Calculated properties

Task: estimate the r²SCAN+rVV10 result for Cs$_2$MgH$_4$ (cesium magnesium hydride) (Pnma, no. 62).
Answer: energy of formation -0.32 eV per atom

Task: estimate the r²SCAN result for the Ba-Pt-Zn-In compound BaPt$_2$Zn$_3$In$_6$ (P6/mmm, no. 191).
Answer: energy of formation -0.53 eV per atom

Q: What does HSE06 give for matlockite-type YOCl?
A: The energy of formation is -3.25 eV per atom.
Experimentally, YOCl (P4/nmm) has a formation enthalpy of -1005 kJ/mol (powder, 298 K, solution calorimetry in 4 N HCl).

Task: estimate the r²SCAN result for C15 ZrFe$_2$.
Answer: energy of formation -0.20 eV per atom
Experiment gives ZrFe2 (Fd-3m) a formation enthalpy of -75 kJ/mol (give or take 0.021, at 298 K, from a review of thermodynamic studies).

Task: estimate the HSE06 result for SrPbTi$_2$O$_6$ (strontium lead titanium oxide) (P4mm, no. 99).
Answer: energy of formation -2.81 eV per atom

Q: What does r²SCAN give for the Sr-Mg-Cd compound SrMgCd$_3$ (I$\bar{4}$m2, no. 119)?
A: The energy of formation is -0.26 eV per atom.

Q: What does r²SCAN give for Li6TlSi (P4/mmm)?
A: The energy of formation is -0.24 eV per atom.

Task: estimate the r²SCAN result for HfW2N (I4/mmm).
Answer: energy of formation -0.95 eV per atom

Q: What does PBE give for LaBeI (lanthanum beryllium iodide) (P$\bar{3}$m1, no. 164)?
A: The energy of formation is -0.64 eV per atom.

Task: estimate the r²SCAN+rVV10 result for CuScTe$_2$ (copper scandium telluride) (P3m1, no. 156).
Answer: energy of formation -0.89 eV per atom

Task: estimate the r²SCAN+rVV10 result for Ba$_3$SiS (Pm$\bar{3}$m, no. 221).
Answer: energy of formation -0.90 eV per atom

Task: estimate the r²SCAN result for La$_3$Si$_6$N$_{11}$ (P4bm, no. 100).
Answer: energy of formation -1.53 eV per atom

Q: What does r²SCAN+D4 give for CuNbBr$_3$Cl$_3$ (R3, no. 146)?
A: The energy of formation is -1.08 eV per atom.

Q: What does r²SCAN give for Ca$_3$Cu$_2$Zn$_2$P$_4$ (calcium copper zinc phosphide) (P$\bar{3}$m1, no. 164)?
A: The energy of formation is -0.93 eV per atom.

Task: estimate the r²SCAN result for LaOs$_3$B$_2$ (lanthanum osmium boride) (P6/mmm, no. 191).
Answer: energy of formation -0.29 eV per atom

Q: What does r²SCAN+rVV10 give for NaLiCl2 (P4/mmm)?
A: The energy of formation is -2.10 eV per atom.

Q: What does r²SCAN+D4 give for GaGe$_2$As (R3m, no. 160)?
A: The energy of formation is -0.18 eV per atom.

Q: What does r²SCAN give for Na$_3$Li$_5$Si$_2$O$_8$ (Cc, no. 9)?
A: The energy of formation is -2.45 eV per atom.

Q: What does r²SCAN+rVV10 give for CdBr$_2$ (cadmium bromide) (P$\bar{3}$m1, no. 164)?
A: The energy of formation is -1.05 eV per atom.
Experiment gives CdBr2 (R-3m) a formation enthalpy of -314.4 kJ/mol, or -1.086 eV/atom (293 K).

Task: estimate the r²SCAN result for Pt5HgSi (P4/mmm).
Answer: energy of formation -0.33 eV per atom

Task: estimate the r²SCAN result for Y2Pt2Tl (P4/mbm).
Answer: energy of formation -1.09 eV per atom

Task: estimate the r²SCAN+rVV10 result for Hg$_2$SiF$_6$ (P2$_1$2$_1$2$_1$, no. 19).
Answer: energy of formation -2.54 eV per atom

Task: estimate the r²SCAN+rVV10 result for KCdSb (P4/nmm).
Answer: energy of formation -0.51 eV per atom

Q: What does r²SCAN give for hexagonal CuSe?
A: The energy of formation is -0.18 eV per atom.
Experimentally, it has a formation enthalpy of -0.205 eV per atom (at 298 K, by calorimetry).

Task: estimate the PBE result for InRhS$_2$ (indium rhodium sulfide) (R3m, no. 160).
Answer: energy of formation -0.38 eV per atom

Task: estimate the PBEsol result for the Mg-Au-Ga compound Mg$_6$AuGa$_2$ (P$\bar{6}$2m, no. 189).
Answer: energy of formation -0.27 eV per atom

Task: estimate the r²SCAN result for NaLaGe (sodium lanthanum germanide) (Pnma, no. 62).
Answer: energy of formation -0.58 eV per atom

Task: estimate the r²SCAN result for NiTh$_2$N$_3$ (nickel thorium nitride) (Immm, no. 71).
Answer: energy of formation -1.44 eV per atom

Task: estimate the r²SCAN result for the Ca-Pd-Hg compound Ca$_2$Pd$_2$Hg (Immm, no. 71).
Answer: energy of formation -0.70 eV per atom

Task: estimate the r²SCAN result for the Ti-Ta-Mo-In compound Ti$_4$TaMo$_2$In (P4/mmm, no. 123) (no spin).
Answer: energy of formation -0.12 eV per atom

Q: What does r²SCAN give for PtGa4 (Im-3m)?
A: The energy of formation is -0.08 eV per atom.

Q: What does r²SCAN give for RbNaZnTe2 (C2/m)?
A: The energy of formation is -0.93 eV per atom.